First-principles data

We ran r²SCAN on LiHfAs2 [R-3m] (no spin) and found that its ΔE_f is -0.80 eV per atom.
When Ba2Cu2ThS5 [C2/m] is calculated with r²SCAN, the net spin moment is 0.00 Bohr magnetons per atom.
When V2MoTc2Cl15 [C2] is calculated with r2SCAN+rVV10, the max. atomic moment is 2.00 μB and the J_s is 0.00 T.
When TiMn6Ge6 [Immm] is calculated with r²SCAN, the V/N is 14.0 A^3/atom.
When Ni3Al3Si4 [Im-3m] is calculated with PBE, the V/N is 13.7 A^3/atom.
When CuBe3 [P-4m2] is calculated with PBE, the crystal density is 4.29 g/cm^3, the energy relative to the most stable decomposition products is 2 meV/atom, the cohesive energy (E_coh) is 3.79 eV per atom and the Fermi-level density of states is 0.12 per eV per atom.
When fluorite-type CoF2 is calculated with DFT (HSE06), the HSE06 starting-point band gap for G0W0 is 5.63 eV.
When NdHO [P-62m] is calculated with HSE06 (remark: 4f levels left out), the calculated smallest direct gap is 4.77 eV.
When BiSc(BO3)2 [R32] is calculated with HSE06, the ΔE_f is -2.47 eV per atom.
We ran r²SCAN on Ni3AlB [Pm-3m] and found that its ΔE_f is -0.30 eV per atom.
When Eu(OH)2I [P21/m] is calculated with r²SCAN, the ΔE_f is -1.79 eV per atom.
We ran PBE on Nb3S5 [Cm] and found that its net spin moment is 0.00 Bohr magnetons per atom.
We ran r²SCAN on YClF2 [Cmcm] and found that its ion-clamped dielectric constant (r²SCAN) is 3.01.
We ran r2SCAN+rVV10 on RbCoCl3 [Pm-3m] and found that its max. atomic moment is 2.53 μB and its J_s is 0.00 T. In the lab, RbCoCl3 (P63/mmc) shows an ordered moment of 3.19 μB (for Co, give or take 0.14, the moment's component along c, at 1.5 K, by neutron diffraction, on a powder).
We ran r2SCAN+rVV10 on BiCuSe2 [Pnma] and found that its ΔE_f is -0.31 eV per atom. When BiCuSe2 (phase not stated) is measured, the formation enthalpy is -105.9 kJ/mol (298 K, EMF).
When α-quartz SiO2 is calculated with PBE, the crystal density is 2.49 g/cm^3, the energy relative to the most stable decomposition products is 10 meV/atom and the cohesive energy (E_coh) is 6.38 eV per atom. In the lab, it shows a density of 2.65 g/cm³ (α-quartz (low quartz)) and a cohesive energy of 1851 kJ/mol (quartz, 0 K).
We ran r²SCAN on LiSc2Ir [Fm-3m] and found that its net spin moment is 0.00 Bohr magnetons per atom.
We ran PBE on BeCO3 [Pna21] and found that its ΔE_f is -1.86 eV per atom. In the lab, BeCO3 (phase not stated) shows a formation enthalpy of -234.6 kcal/mol (298 K).
When SmCuO3 [Pnma] is calculated with r²SCAN, the max. AM spin splitting is 0.09 eV, the average altermagnetic spin splitting is 0.013 eV and the E(lowest non-altermagnetic order) − E(lowest altermagnetic order) is 64.8 meV per magnetic atom.
We ran r²SCAN on Tl2PtF6 [Fm-3m] and found that its ion-clamped dielectric constant (r²SCAN) is 2.92.
When half-Heusler ZrCoSb [F-43m] is calculated with r2SCAN+rVV10, the net spin moment is 0.00 Bohr magnetons per atom.
We ran r²SCAN on CsTl2F3 [P31] and found that its calculated bandgap energy is 3.69 eV.
When Rb2Pb2Se3 [C2/c] is calculated with HSE06, the calculated bandgap energy is 2.00 eV.
We ran r²SCAN on Cs3NO4 [P-43m] and found that its ΔE_f is -0.90 eV per atom.
We ran r²SCAN on Y3PbB [Pm-3m] and found that its bulk modulus B_0 is 66 GPa.
When Zr2ReRh [Pm-3m] is calculated with r²SCAN, the crystal density is 11.05 g/cm^3 and the Fermi-level density of states is 0.312 per eV per atom.
When CeAuNS [P4/nmm] (spin-paired calculation) is calculated with r²SCAN, the ΔE_f is -1.09 eV per atom.
When Mg2Ag [P-62m] is calculated with PBE, the crystal density is 4.33 g/cm^3, the energy relative to the most stable decomposition products is 10 meV/atom, the cohesive energy (E_coh) is 2.01 eV per atom and the Fermi-level density of states is 0.34 per eV per atom.
When PSF3 [R3m] is calculated with r2SCAN+D4, the ΔE_f is -2.09 eV per atom.
When CoRuSb4 [C2/m] is calculated with r²SCAN, the ΔE_f is -0.18 eV per atom.
We ran r²SCAN on MoNi2P3 [P-6m2] and found that its ΔE_f is -0.55 eV per atom.
When MgTi2H6 [P-3m1] is calculated with PBE, the shear modulus G is 51 GPa and the E is 131 GPa.